Calculated properties

| crystal | space group | system | method | calculated bandgap energy [eV] | expt. |
|---|---|---|---|---|---|
| AuAgSn8 | C222 | +0.75% biaxial strain in the (001) plane | DFT (PBEsol) | 0.00 | - |
| SrBiO2I | Cmcm, #63 | ε_biax = +0.5% in the (010) plane | PBE0@PBE | 4.51 | - |
| LuNi2B2C | I4/mmm | +1.5% biaxial strain in the (001) plane | DFT (PBEsol) | 0.00 | unstrained LuNi2B2C (I4/mmm): band gap 0 eV (a metal, no gap) |
| wurtzite SiGe | P63mc | - | DFT (PBEsol) | 0.33 | Si0.5Ge0.5 (alloy, amorphous): optical gap 1.43 eV (film, hydrogenated a-Si,Ge:H, about 50 at.% Ge, magnetron sputtered, Tauc plot) |
| In4Ga3N7 | R3m, #160 | - | DFT (PBE) | 0.00 | - |
| ZnO | F-43m | - | PBEsol+D3 | 0.60 | band gap 3.27 eV (zinc blende) |
| zinc telluride (ZnTe) | - | +1% equibiaxial strain in (001), other strain components zero | GW (G₀W₀@PBE) | 1.81 | unstrained ZnTe (F-43m): band gap 2.26 eV (298 K) |
| Tl2InCl3 | Cmmm, #65 | at the lattice parameters of Tl2InBr3 | HSE06@PBE | 2.43 | - |
| titanium dioxide(B) | C2/m, #12 | - | DFT (LDA) | 2.78 | band gap 3.0 eV (TiO2 (B), n-type) |
| HfTaC | P3m1, #156 | - | DFT (PBE) | 0.00 | - |
| Ga2AlP3 | P3m1, #156 | ε_[1-100] = -1.2%, uniaxial | GW (G₀W₀@PBE) | 2.02 | - |
| W2MoSi6 | Fmmm, #69 | ε_[001] = -0.75%, uniaxial | DFT (PBEsol) | 0.00 | - |
| In6PAs3Sb2 | Pmm2, #25 | - | hybrid DFT (HSE06) | 0.51 | - |
| GaAlAs2 | P3m1, #156 | - | DFT (PBEsol) | 0.71 | - |
| BaCa3O4 | C2/m, #12 | - | HSE06@PBE | 4.73 | - |
| tungsten triselenide (WSe3) | P4/ncc, #130 | - | PBE0@PBE | 1.53 | - |